crystal, symmetry, system, measured, theory, calculated band gap [eV]
HfZrO4, Pmmn, "(100) surface, 7.2 Å film", -, HSE06@PBE, 5.48
orthorhombic SnS, Pnma, "(010) surface, 6.0-Å-thick slab", "bulk SnS (orthorhombic (GeS-type, Pnma)): band gap 1.09 eV (single crystal, 300 K, optical absorption)", DFT (PBE), 0.86